formula & symmetry & system & functional & remark & result & measured \\
\hline
trigonal AgCuAl$_3$ & P$\bar{3}$m1 & - & SevenNet-l3i5 (machine-learned potential) & - & lowest optical phonon at the zone centre (negative if imaginary) 56.93 cm⁻¹ & - \\
orthorhombic Y$_3$RhPd$_2$In$_2$Sn & Amm2 & - & PET-OMat-S (machine-learned potential) & without LO-TO splitting & top optical phonon 178 cm⁻¹ & - \\
tetragonal Ti$_3$GaN & P4/mbm & (100) surface plane, thickness t = 8.5 Å & r²SCAN & - & density of states within about 0.2 eV of the Fermi level 0.984 states/eV per atom & - \\
orthorhombic GaTaO$_4$ (gallium orthotantalate) & Pna2$_1$ & - & HSE06 & - & computed band gap 4.8 eV & GaTaO4 (P2/c): band gap = 4.61 eV (powder, diffuse reflectance) \\
argutite (germanium(IV) oxide) & - & Mo replacing Ge (MoGe), site fraction 1/8 & PBEsol & doubtful: the cell isn't fully relaxed & net spin moment of the cell 1.563 μB; largest spin moment on one atom 0.875 μB & - \\
tetragonal Hf$_2$MoPd & P4/mmm & (110) surface plane, thickness t = 9.3 Å & vdW-DF-cx & - & work function 3.9 eV & - \\
EuBrI & Pnma & S substituting for Br, 1 in 8 & PBEsol & - & substitution energy 0.5 eV & - \\
CoPd3Se6 & R-3 & Pt substituting for Pd (8-fold site), 1 in 12 & r²SCAN & doubtful: two programs disagree under PBEsol & lattice constant c 16.81 Å & - \\